Simulation summary

Compound; Space group; experimental value; Theory; Heat of formation [eV per atom]
Ra2AcNbO6; C2/m; -; r²SCAN; -3.19
Ag2CO3; C2/c; Ag2CO3 (P21/m): formation enthalpy = -505.8 kJ/mol (powder, 298 K, standard thermochemical value); r²SCAN; -0.80